Computed values

AlN (space group P42/mnm) | DFT-PBEsol | volume: 10.9 Å³ per atom [experimental value: AlN (P63mc): volume = 10.43 Å³/atom (diffraction)]
Au2 Bi1 Cs1 K3 Sb1 (space group Pm, no. 6) | r2SCAN+D4 | volume: 36.4 Å³ per atom
Pt3 S1 Te5 (space group R3, no. 146) | DFT (LDA) (remark: doubtful: it includes the strain energy of another functional's geometry) | E_form: -0.35 eV atom⁻¹
Al1 Cd1 P1 S1 (space group R3m, no. 160) | MACE-MPA-0+D3(BJ) (machine-learned potential) | volume: 22.4 Å³ per atom